{"formula": "AgLi2AsSeS3", "sg": "Cm, monoclinic", "case": "biaxially strained by -1.2% in the (100) plane", "xc": "HSE06", "longest Ag–neighbour distance in the first coordination sphere [Å]": 2.693, "lattice strain perpendicular to the (100) planes [%]": 0.900}
{"formula": "C12H4I4O2S4", "sg": "P-1", "xc": "rVV10", "average volume per atom [A^3/atom]": 16.7, "experimental value": "volume = 17.76 Å³/atom (300 K, diffraction)"}
{"formula": "Ni4Co", "sg": "I4/m, tetragonal", "case": "applied [110]–[001] shear of +3%", "xc": "HSE06", "magnetic moment [μB/atom]": 1.05}
{"formula": "InAlSi2O6", "sg": "P312, trigonal", "xc": "HSE03", "computed band gap [eV]": 1.15}
{"formula": "ZnPd4Sr2Ge3", "sg": "P-4m2, tetragonal", "xc": "HSE06", "formation enthalpy [eV atom⁻¹]": -0.77}
{"formula": "AgNb2", "sg": "P4/nmm, tetragonal", "xc": "optB86b-vdW", "near-Fermi-level density of states (DOS, window half-width ≈ 0.2 eV) [states/eV per atom]": 0.864}
{"formula": "Pd7Al3", "sg": "C2/m", "case": "-2.4% biaxial strain in the (010) plane, other dimensions held", "xc": "r2SCAN", "average nearest-neighbour interatomic distance [Å]": 2.501, "d_min(Al–first shell) [Å]": 2.481, "longest Al–neighbour distance in the first coordination sphere [Å]": 3.037}
{"formula": "BiSeI", "sg": "P2_1/m, monoclinic", "case": "(100) biaxial strain, ε_∥ = +1%, ε_⊥ = 0", "xc": "r2SCAN+D3(BJ)", "average nearest-neighbour interatomic distance [Å]": 2.949, "d_min(I–first shell) [Å]": 3.249, "longest I–neighbour distance in the first coordination sphere [Å]": 3.352}